According to PET-OMat-S (machine-learned potential), tetragonal Cu₃Al in P4/mmm, #123 (-3% uniaxial strain along [001]) has a volume of 12.4 Å³/atom.
At the PBE level, 4H-SiC in P63mc shows a computed minimum direct band gap of 3.333 eV. As measured, SiC (3C, F-43m) has a smallest direct gap of 6.0 eV (298 K).
According to PET-OMAD-S (machine-learned potential), Ge3Si3N8 in C2 (-2% uniaxial strain along [001]) has a volume of 10.4 Å³/atom.
At the r2SCAN+rVV10 level, BN in P-6m2 (-2.4% biaxial strain in the (0001) plane) shows a lowest ω_opt(Γ) (< 0 if imaginary) of 54.01 1/cm.
According to LDA, monoclinic ordered W₀.₅Mo₀.₅Si₂ in C2/m, #12 (+2.25% biaxial strain in the (001) plane, other dimensions held) has a density of states within about 0.2 eV of the Fermi energy of 0.118 states/eV per atom.
According to rVV10, tetragonal NaScO₂ in I4₁/amd, #141 (at 6 GPa) has a computed minimum direct band gap of 3.527 eV.
At the PET-OMAD-S (machine-learned potential) level, hexagonal gallium monoarsenide in P6₃/mmc, #194 shows a formation energy from the elements of -0.02 eV atom⁻¹. Experimentally, GaAs (F-43m) has a formation enthalpy of -17 kcal/mol (298 K).
According to PBE, rhombohedral PtCu₅ in R3̄m, #166 has a volume of 15.5 Å³/atom.
At the PBE level, hexagonal NbSiC₂ in P6₃mc, #186 (-2.4% uniaxial strain along [11-20]) shows a lattice parameter a of 3.217 Å, a cell length c of 11.12 Å, a theoretical density of 4.904 g/cm³, an average nearest-neighbour interatomic distance of 1.954 Å, a minimum distance from Si to its nearest neighbors of 1.906 Å and a longest Si bond length in the first coordination shell of 1.958 Å.
According to r²SCAN, monoclinic Mg₂InVO₆ in Cc, #9 (remark: doubtful) has an electron effective mass m* of 4.59 m_e.
According to PW91, β-moly disilicide in P6₂22, #180 (remark: without LO-TO splitting) has a highest-frequency Γ mode without LO–TO splitting of 413 1/cm. As measured, MoSi2 (I4/mmm) has a highest zone-centre phonon of 440 cm⁻¹ (Raman scattering).
At the rev-vdW-DF2 level, trigonal PtSnWSe₆ in P3m1, #156 (at 2 GPa) (remark: doubtful) shows a density of states within about 0.2 eV of the Fermi energy of 0.207 states/eV per atom.
According to TPSS, rhombohedral GeSi₆ in R3m, #160 (+2% biaxial strain in the (0001) plane) has a hole conductivity effective mass (directional harmonic mean) of 0.222 m_e.
According to r²SCAN, hexagonal Cs₂RbCo₂F₉ in P6₃/mmc, #194 has a magnetic moment of 0.57 μB/atom.
At the PBE+D3 level, tetragonal calcium hydride bromide in P4/nmm, #129 (+2% biaxial strain in the (001) plane) shows a strain energy of 3.423 meV per atom and a mean in-plane stress (negative in compression) of 1.354 GPa.
According to MACE-MPA-0 (machine-learned potential), cubic KO₄I in F4̄3m, #216 has a lowest ω_opt(Γ) (< 0 if imaginary) of -113.3 1/cm.
According to PW91, tetragonal Y₂NiSiS₆ in P4/mmm, #123 has a density of states within about 0.2 eV of the Fermi energy of 0.353 states/eV per atom.
At the PBEsol level, wurtzite beryllium selenide shows a volume of 16.9 Å³/atom.
According to EAM (force field), cubic CoNiAl₂ in Fm3̄m, #225 has a volume of 13.2 Å³/atom.
According to PBEsol, monoclinic NiCo₂As₂Cl₂ in Cm, #8 (+1.5% shear strain between [010] and [001]) has a density of states within about 0.4 eV of the Fermi energy of 0.526 states/eV per atom, a strain energy of 0.403 meV per atom and a σ_shear of 0.548 GPa.
At the HSE06 level, a sheet of BiSbSe2Te shows a computed minimum direct band gap of 1.688 eV.
At the PBE level, trigonal Ga₅AlP₄As₂ in P3m1, #156 (-0.8% uniaxial strain along [11-20]) shows a mean lateral strain ε_lat of 0.160 %.
According to PBE+D3(BJ), orthorhombic tellurium(IV) fluoride in P2₁2₁2₁, #19 has a volume of 16.0 Å³/atom. Measurements on TeF4 (P212121) find a volume of 16.07 Å³/atom (diffraction).
At the PBEsol level, trigonal Ti₄Al₂CN in P3̄m1, #164 (at 7.5 GPa) shows a lattice parameter a of 2.963 Å, a cell length c of 13.38 Å, a theoretical density of 4.431 g/cm³, an average nearest-neighbour interatomic distance of 2.238 Å, a minimum distance from Al to its nearest neighbors of 2.776 Å and a longest Al bond length in the first coordination shell of 2.963 Å. Experiment gives Ti2AlC0.5N0.5 (alloy, 211 MAX phase, P63/mmc) at ambient pressure a density of 4.2 g/cm³.
According to r²SCAN, AuCu3-type YTl3 in Pm-3m has a density of states within about 0.2 eV of the Fermi energy of 0.463 states/eV per atom.
At the LDA level, tetragonal Pt₂NiCu₉ in P4/mmm, #123 shows a volume of 11.6 Å³/atom.
At the GFN1-xTB (tight binding) level, Ge4PbC3 in P3m1 (remark: without LO-TO splitting) shows a highest-frequency Γ mode without LO–TO splitting of 867 1/cm.
According to PBE+D3(BJ), monoclinic ordered WS₀.₂₅Se₁.₇₅ in Pm, #6 (+1.2% shear strain between [010] and [001]) has a computed minimum direct band gap of 1.085 eV.
At the r²SCAN level, monoclinic ordered Ag₂Se₀.₅Te₀.₅ in Pc, #7 (at 0.5 GPa) shows a computed minimum direct band gap of 0.387 eV.
At the PET-OMat-S (machine-learned potential) level, PbCdSeTe in R3m (+1.6% uniaxial strain along [0001], other dimensions held) shows a strain energy of 1.344 meV per atom and a uniaxial stress (+ tensile, − compressive) of 0.833 GPa.
At the LDA level, trigonal HfSn₂Se₆ in P3̄m1, #164 (remark: doubtful: it includes the strain energy of another functional's geometry) shows a formation energy from the elements of -0.69 eV atom⁻¹.
At the PET-OMat-S (machine-learned potential) level, cubic HfPdAl in F4̄3m, #216 (on the lattice of HfAuAl) (remark: without LO-TO splitting) shows a highest-frequency Γ mode without LO–TO splitting of 208 1/cm.